Simulation summary

* ordered AlTe0.25Se0.5S0.25 (P3m1): HSE06@PBE calculated Eg^dir 1.960 eV
* 1T-TaSe2, biaxial ε∥ = -2.25%, (0001) plane: r2SCAN+rVV10 electronic density of states near the Fermi level (within about 0.2 eV) 0.459 states/eV per atom, avg. Fermi velocity vF 5.837 10⁵ m/s, E(ε) − E(0) 12.76 meV per atom, mean in-plane normal stress in the tension-positive convention -4.052 GPa
* WNi3GeSi3 (Pm): MACE-MPA-0 (machine-learned potential) (remark: doubtful: it relaxed to a cell whose proportions differ from the given one's by over 8%; without LO-TO splitting) highest-frequency Γ mode without LO–TO splitting 371 cm^-1
* TlInBi2 (P4/mmm): SevenNet-0 (machine-learned potential) formation energy 0.01 eV/atom
* Li2GaAlO4 (Pc): r²SCAN calculated band-gap energy 4.76 eV
* Ba3Zr2S4Te3 (I4mm): GGA-PBE formation energy -1.54 eV/atom
* ZrPdSi2 (Pmn21), +1% uniaxial strain along [001]: GGA-PBEsol calculated band-gap energy 0.00 eV
* α-MoB2 (P6/mmm), +2.25% shear strain between [0001] and [11-20]: GGA-PBEsol electronic density of states near the Fermi level (within about 0.2 eV) 0.483 states/eV per atom, avg. Fermi velocity vF 6.505 10⁵ m/s, E(ε) − E(0) 2.124 meV per atom, τ 3.592 GPa
* ZrO2 (P42/nmc): GGA-PBE volume per atom 11.6 Å³/atom; vs experiment: volume = 11.13 Å³/atom (diffraction)
* Zr4CN3 (R-3m), biaxial ε∥ = -0.75%, (10-10) plane: GGA-PBEsol unit-cell parameter c 31.49 Å, ρ_calc 7.298 g/cm3, mean distance to the closest neighbouring atom 2.273 Å, shortest C nearest-neighbour distance 2.281 Å, longest C bond length in the first coordination shell 2.290 Å, (10-10) out-of-plane strain 0.518 %
* Hf3SiO8 (P2/m), at 10 GPa: GGA-PBEsol calculated Eg^dir 3.038 eV
* NaSbO3 (P4/mbm): vdW-DF2 (remark: doubtful) harmonic average of the effective mass of holes over crystal directions 1.354 mₑ
* InGaAlP3 (P3m1): GGA-PBEsol (remark: doubtful) static relative permittivity 12.6
* C14 YOs2 (P63/mmc), -1.5% biaxial strain in the (0001) plane: GGA-PBEsol (remark: doubtful) E(ε) − E(0) 8.481 meV per atom
* Mg2ZnO3 (P-3m1), biaxial ε∥ = -0.5%, (11-20) plane: GGA-PBEsol (11-20) out-of-plane strain 0.301 %
* V2SiC (P4/mmm): r²SCAN electronic density of states near the Fermi level (within about 0.2 eV) 0.710 states/eV per atom, avg. Fermi velocity vF 3.914 10⁵ m/s, modulus of rigidity (Hill average) 98.72 GPa, Hill-averaged Young's modulus 253.9 GPa, C11 343.1 GPa, C12 173.8 GPa